Simulation summary

Q: What does DFT-r2SCAN give for orthorhombic Ca3RhBi3 (Cmce, No. 64)?
A: The calculated E_g is 0.00 eV.

Task: estimate the DFT-HSE06 result for In13P11S3 (Cc).
Answer: calculated E_g 1.52 eV

Task: estimate the r2SCAN+U result for monoclinic Fe2O(AsO4) (P2_1/c, No. 14).
Answer: calculated E_g 1.11 eV

Task: estimate the DFT-r2SCAN result for rhombohedral NaScGaZr2N5 (R3m, No. 160).
Answer: calculated E_g 1.42 eV

Task: estimate the DFT-HSE06 result for trigonal PdSb2O6 (P-31m, No. 162).
Answer: calculated E_g 3.13 eV

Task: estimate the HSEsol result for K2Na7Sb3 (I4/mmm).
Answer: calculated E_g 1.15 eV

Q: What does DFT-r2SCAN give for orthorhombic VWNi2 (Cmmm, No. 65)?
A: The calculated E_g is 0.00 eV.

Task: estimate the DFT-r2SCAN result for tetragonal Ag2HgMoS4 (I-42m, No. 121).
Answer: calculated E_g 0.00 eV

Task: estimate the DFT-HSE06 result for Ca2Os2O7 (C2).
Answer: calculated E_g 1.68 eV
Experimentally, Ca2Os2O7 (weberite, orthorhombic, Imma) has a band gap of 0.24 eV (20 K, optical reflectance).

Q: What does DFT-r2SCAN give for trigonal Sn5Ge4 (P-3m1, No. 164)?
A: The calculated E_g is 0.00 eV.

Task: estimate the r2SCAN+rVV10 result for monoclinic VPo2 (C2/m, No. 12).
Answer: calculated E_g 0.00 eV

Task: estimate the r2SCAN+rVV10 result for rhombohedral Cu5(BO3)Se (R32, No. 155).
Answer: calculated E_g 0.00 eV